According to Meep, on r²SCAN, CaHf₃C₂N₂ in R-3m has a WGP extinction ratio at λ = 193 nm of 35.8 dB and a TM transmittance of the wire grid at 193 nm of 25 %.
At the DFT (r2SCAN) level, a (0001)-oriented theta-Ni₂Si surface in P6₃/mmc (NM calculation) shows a surface energy σ of 1.93 J/m2.
According to r²SCAN+U, AlMoO₃ in R3m has a highest magnetic moment on any atom of 1.77 μ_B, a net magnetization of 0.00 T and an energy gain of the FM state over the most stable alternative spin configuration of -97 meV per magnetic atom.
According to DFT (r2SCAN), Hg2Ge2AsP3 in C2 has a ΔHf of 0.00 eV/atom.
At the DFT (r2SCAN) level, Mn5FeAs4 in C2/m shows a highest magnetic moment on any atom of 3.97 μ_B, a net magnetization of 0.00 T, a magnitude of the spin polarisation P at the Fermi energy of 0.00 % and an energy gain of the FM state over the most stable alternative spin configuration of -74 meV per magnetic atom.
At the DFT (r2SCAN) level, Li₂PdAu in P4/mmm shows a minimum over directions of the r2SCAN phonon-limited resistivity ρ at 300 K of 3.46 μΩ cm, a resistivity anisotropy ρ_max/ρ_min (r2SCAN) of 1.84, a r2SCAN electron-phonon resistivity at 77 K in the Ziman approximation of 0.67 μΩ cm, a phonon-limited (1/ρ)(dρ/dT) at T = 300 K from r2SCAN of 0.377 % per K, a Drude transport lifetime τtr at T = 300 K of 24.1 fs and an intraband plasma energy at the r2SCAN level of 7.05 eV.
According to derived from AMSET without the carriers' screening of phonons (r²SCAN's bands fitted to HSE06's, with spin-orbit coupling), and from the phonons' Boltzmann equation (r²SCAN+rVV10), BiGaGe₂Te₆ in R3 (temperature: 300) has a maximum p-type thermoelectric figure of merit at 600 K (κL scaled from 300 K) of 0.99.
At the Boltzmann equation in PET-MAD, on a structure that the potential relaxed and DFT didn't level, BePd₂S₃ in P-4m2 (temperature: 300) shows a wave-like tunneling fraction of κL at 300 K from the Boltzmann transport equation with a machine learning potential of 0.44 %, a four-phonon scattering fraction for heat-carrying phonons at 300 K (BTE, MLIP) of 6.2 %, a phonon MFP at 50% of cumulative κL at 300 K from the Boltzmann transport equation with an MLIP of 98.7 nm, a lattice thermal conductivity κa at 300 K (Boltzmann transport, ML potential) of 37.17 W/(m K), a MLIP-BTE κl ∥ b at 300 K of 37.17 W/(m K) and a lattice thermal conductivity along [001] at 300 K obtained by solving the BTE with MLIP force constants of 8.74 W/(m K).
At the r²SCANh level, MgZn2BeS4 in I-42m shows a volume per atom of 18.8 A^3/atom.
According to DFT (r2SCAN), Ta₄C₃SCl in R3m has a G of 57 GPa and a Young's modulus of elasticity of 141 GPa.
At the G0W0@r²SCAN level, ordered Mg₀.₇₅Zn₀.₂₅Au in P4/mmm shows an excited-electron lifetime at 2 eV from one-shot GW of 12.9 fs, an electron IMFP at 2 eV (G0W0) of 16.8 nm, an electron IMFP at 5 eV (G0W0) of 3.9 nm, a G0W0 hole lifetime at 2 eV of 13.0 fs and a hot-hole inelastic mean free path λh at 2 eV from one-shot GW of 13.9 nm.
According to r²SCAN+rVV10, tetragonal TlInTe2 in I4/mcm (temperature: 300) has a LTC in the direction of easiest heat flow at 300 K from the phonon Boltzmann equation at the r2SCAN level of 1.00 W/(m K), an average LTC at 300 K excluding isotope scattering, from r2SCAN Boltzmann transport calculations of 0.54 W/(m K), a four-phonon (4ph) share of scattering among the phonons responsible for heat transport at 300 K from the Peierls–Boltzmann equation in r2SCAN of 28.9 %, a r2SCAN BTE mean free path Λ50 at 50% thermal conductivity accumulation at 300 K of 3.8 nm, an aa component of the lattice thermal conductivity tensor at 300 K (BTE with r2SCAN force constants) of 0.31 W/(m K) and a lattice thermal conductivity along the b axis at 300 K (BTE, r2SCAN) of 0.31 W/(m K). Experiment gives it a thermal conductivity of 0.5 W/(m K) (TlSe type).
At the DFT (r2SCAN) level, BaCa₂PN in P6₃/mmc shows a ΔHf of -1.08 eV/atom.
At the DFT (r2SCAN) level, a (111)-oriented La₂MgO₄ surface in Cmce shows a surface energy σ of 1.05 J/m2.
At the Boltzmann equation in r²SCAN level, TlTaWO6 in Ima2 (temperature: 300) shows an orientation-averaged phonon thermal conductivity at 300 K from r²SCAN Boltzmann transport calculations of 1.63 W/(m K), a κ_lat along the lowest-conductivity axis (T = 300 K, BTE, r²SCAN) of 1.48 W/(m K), a ratio of maximum to minimum directional lattice thermal conductivity at 300 K from the Boltzmann transport equation with the r2SCAN functional of 1.25, a mean phonon Γ/ω (r2SCAN, 300 K) of 6.4 % and a relative coherence contribution to the lattice thermal conductivity at 300 K (BTE, r2SCAN) of 30.30 %.
According to r²SCAN+rVV10, PtCuBe2 in Fm-3m has a G of 68 GPa and a Young's modulus of elasticity of 183 GPa.
At the HSE06+D3 level, Ge₂As₂TeSe₄ in P-3m1 shows a net magnetization of 0.00 μB/atom.
According to DFT (r2SCAN), Mg2ZnGa4 in I4/mmm has a hyperbolic bandwidth of 0.00 eV, a chroma C* of 3, a lightness L* of 86, a colour coordinate a* of -2, a colour coordinate b* of -2 and a smallest principal value of ħω_p of 5.17 eV.
According to DFT (r2SCAN), IrPtP₄ in Pbca (temperature: 300) has a four-phonon (4ph) share of scattering among the phonons responsible for heat transport at 300 K from the Peierls–Boltzmann equation in r2SCAN of 1.8 % and a r2SCAN BTE mean free path Λ50 at 50% thermal conductivity accumulation at 300 K of 258.8 nm.
According to DFT (r2SCAN), a (110)-oriented A15 Ta₃Sb surface has a surface energy σ of 2.08 J/m2.
At the r²SCANh level, rock-salt ScN (remark: without LO-TO splitting) shows a highest optical phonon frequency at Γ of 306 cm⁻¹. Measurements on ScN (Fm-3m) find a highest zone-centre phonon of 340.7 cm⁻¹ (film, spectroscopic ellipsometry).
According to PBE0, MgSi₄(CN₂)₃N₄ in P2 has a calculated band gap of 6.32 eV.
At the r²SCAN+rVV10 level, W₃Si₄O₈S₆ in C2/m shows a ρ_calc of 4.91 g/cm3, an E_hull (compound itself excluded from the hull) of 40 meV per atom and a cohesive energy of 6.18 eV/atom.
At the DFT (r2SCAN) level, a (001)-oriented ordered TcGa₀.₅Al₀.₅Ge₀.₅Si₀.₅ surface in P4mm (remark: may be polar) shows a surface energy σ of 1.86 J/m2.
According to a learned potential, on a structure that the potential relaxed and DFT didn't, Li₆Eu₂Cu₃In₈ in R-3m has an equilibrium volume V0 from ML force field relaxation only (no DFT relaxation) of 20.09 A^3/atom, a formation energy from a machine-learning potential on its own relaxed structure without DFT relaxation of -0.292 eV/atom and a ML-potential decomposition energy (negative if stable, structure relaxed by the potential and not by DFT) of 76 meV per atom.
At the DFT (r2SCAN) level, YAM (Y₄Al₂O₉) shows a volume per atom of 13.6 A^3/atom. In experiments on it, the volume is 13.60 Å³/atom (293 K, diffraction).
At the DFT (r2SCAN) level, Na₂YO₂ in P-3m1 (spin-orbit: if heavy) shows a r2SCAN resistivity of a square wire of width 8 nm at 300 K, including any spin-orbit correction of 23.3 μΩ cm.
At the DFT (r2SCAN) level, V7Fe17Ga4Al4 in P4/mmm shows a ρ_calc of 7.57 g/cm3, an E_hull (compound itself excluded from the hull) of 36 meV per atom, a cohesive energy of 4.48 eV/atom and a N(EF) of 0.24 per eV per atom.
According to r²SCAN+U, Li₂CoFeO₄ in R-3m has a volume per atom of 8.5 A^3/atom.
According to DFT (r2SCAN), a (100)-oriented sulvanite-type Cu₃TaTe₄ surface (remark: may be polar) has a surface energy σ of 0.53 J/m2.
At the DFT (r2SCAN) level, Cd₂TaN₃ in Cmc2₁ shows a calculated band gap of 1.52 eV.
According to r²SCAN, harmonic, YNi₄Zn₈ in I4/mmm has a maximum phonon frequency (r2SCAN) of 308 cm⁻¹, a lowest phonon frequency at cell-doubling wave vectors from r2SCAN (negative values denote imaginary modes) of 54 cm⁻¹, a high-to-low edge ratio of the lowest-lying vibrational band gap at the r2SCAN level (1 if no gap opens) of 1 and a volumetric heat capacity at 298 K in the harmonic approximation (r2SCAN) of 2.86 MJ/(m³·K).